Computed values

Q: What does MACE-MPA-0 (machine-learned potential) give for chalcopyrite CdSiAs₂ (shear strain of +4.5% between the [110] and [001] directions)?
A: The lowest zone-centre optic mode frequency (negative when imaginary) is 44.72 1/cm.

Task: estimate the DFT (PBEsol) result for monoclinic Ga₂Al₂P₃Sb (Cm, No. 8) (remark: doubtful).
Answer: effective mass of electrons 0.17 m_e

Task: estimate the PET-OMat-S (machine-learned potential) result for hexagonal Hf₄AuC₂P (P6̄m2, No. 187).
Answer: K0 167 GPa

Task: estimate the HSE06+D3(BJ) result for W2Mo2S7Se (P3m1).
Answer: volume per atom 17.0 Å^3/atom

Task: estimate the PET-OMat-S (machine-learned potential) result for triclinic ordered CaAs₀.₂₅P₂.₇₅ (P1, No. 1).
Answer: Voigt–Reuss–Hill shear modulus 19.74 GPa, Hill Young's modulus EH 49.31 GPa, VRH Poisson's ratio 0.249, isotropic aggregate VP 4.731 km s⁻¹, speed of sound (shear waves, polycrystal) 2.735 km s⁻¹ and Debye temperature from elastic constants 319.5 K

Task: estimate the hybrid DFT (HSE06) result for orthorhombic LaIr₂B₂N (Fmmm, No. 69).
Answer: volume per atom 12.6 Å^3/atom

Q: What does DFT-LDA give for cubic PdZn₂ (Fm3̄m, No. 225) (remark: without LO-TO splitting)?
A: The highest Γ-point phonon frequency is 201 1/cm.

Q: What does hybrid DFT (HSE06) give for rhombohedral Ge₃Pb₃C₂ (R3m, No. 160)?
A: The calculated energy band gap is 0.00 eV.

Q: What does SCAN give for orthorhombic WVC₂ (Amm2, No. 38) (remark: doubtful: it includes the strain energy of another functional's geometry)?
A: The formation energy is -0.12 eV per atom.

Task: estimate the DFT (PBEsol) result for cubic ScPtCo₄ (F4̄3m, No. 216).
Answer: volume per atom 12.5 Å^3/atom

Q: What does DFT (PBEsol) give for cubic TiMo₂Al (F4̄3m, No. 216)?
A: The K0 is 196 GPa.

Task: estimate the rVV10 result for monoclinic TiSe₃ (P2₁/m, No. 11) (remark: without LO-TO splitting).
Answer: highest Γ-point phonon frequency 308 1/cm

Task: estimate the DFT (PBEsol) result for MoCuAl4 (R-3m).
Answer: K0 109 GPa

Task: estimate the SevenNet-0 (machine-learned potential) result for tetragonal LiCuSc₂S₄ (I4̄2m, No. 121).
Answer: lowest zone-centre optic mode frequency (negative when imaginary) 73.01 1/cm

Q: What does DFT (PBEsol) give for tetragonal Tl₂SBr₂Cl₄ (I4/mmm, No. 139)?
A: The volume per atom is 26.0 Å^3/atom.

Q: What does r2SCAN+rVV10 give for trigonal NaSnIrH₆ (P3m1, No. 156)?
A: The formation energy is -0.13 eV per atom.

Task: estimate the DFT-LDA result for TiV2Ru (Immm).
Answer: DOS within ~0.2 eV of EF 0.661 states/eV per atom and mean carrier speed at the Fermi energy 4.354 10⁵ m/s

Q: What does DFT (PBEsol) give for orthorhombic Mg₂Cd₂SeTe₃ (Fmm2, No. 42)?
A: The formation energy is -0.66 eV per atom.

Task: estimate the DFT (r2SCAN) result for monoclinic ScVO₄ (P2/c, No. 13) (under 12 GPa pressure).
Answer: lowest zone-centre optic mode frequency (negative when imaginary) 167.7 1/cm, relative permittivity εr (electronic contribution, averaged over directions) 6.175 and n_avg (long-wavelength limit, mean over directions) 2.485

Q: What does DFT (PBEsol) give for rhombohedral MgZn₂In₂O₆ (R3m, No. 160) (under biaxial strain of +2% in the (112̄0) plane)?
A: The calculated energy band gap is 0.89 eV.

Q: What does DFT (PBEsol) give for orthorhombic ZrAgInSn (Pmmm, No. 47) (remark: without LO-TO splitting)?
A: The highest Γ-point phonon frequency is 201 1/cm.

Task: estimate the DFT (PBEsol) result for Mg4ZnO5 (C2/m).
Answer: effective mass of electrons 0.32 m_e

Q: What does hybrid DFT (HSE06) give for orthorhombic HfAlSi (Fdd2, No. 43)?
A: The formation energy is -0.34 eV per atom.

Task: estimate the DFT (r2SCAN) result for cubic MgSc₃N (Pm3̄m, No. 221).
Answer: K0 97 GPa

Q: What does B3LYP give for rhombohedral WSSe (R3m, No. 160) (under biaxial strain of +1.5% in the (0001) plane)?
A: The calculated minimum direct energy gap is 2.462 eV.
In the lab, WSSe (alloy, P63/mmc) shows an optical gap of 1.77 eV (1 layer, micro-photoluminescence peak).

Q: What does HSEsol give for tetragonal Ni₅CuAl₄ (P4/mmm, No. 123)?
A: The DOS within ~0.2 eV of EF is 0.308 states/eV per atom.

Q: What does MACE-MPA-0 (machine-learned potential) give for CuCNO (P63mc)?
A: The formation energy is -0.18 eV per atom.

Task: estimate the PBEsol+SOC result for tetragonal Co₅Al₄Ge (P4/mmm, No. 123).
Answer: DOS within ~0.2 eV of EF 0.545 states/eV per atom, largest atomic spin magnetic moment 0.532 μB and largest orbital moment magnitude on any atom 0.019 μB

Q: What does r2SCAN+rVV10 give for orthorhombic GaBNAs (Amm2, No. 38)?
A: The formation energy is -0.35 eV per atom.

Q: What does DFT (PBEsol) give for tetragonal CdCo₂P₂ (I4/mmm, No. 139) (remark: without LO-TO splitting)?
A: The highest Γ-point phonon frequency is 480 1/cm.

Task: estimate the optPBE-vdW result for VO (P4/nmm).
Answer: DOS within ~0.2 eV of EF 0.781 states/eV per atom and mean carrier speed at the Fermi energy 3.340 10⁵ m/s

Q: What does BLYP+D3(BJ) give for cubic perovskite CsYbCl3 (Pm-3m) (+2.4% uniaxial strain along [110])?
A: The lowest zone-centre optic mode frequency (negative when imaginary) is 42.79 1/cm.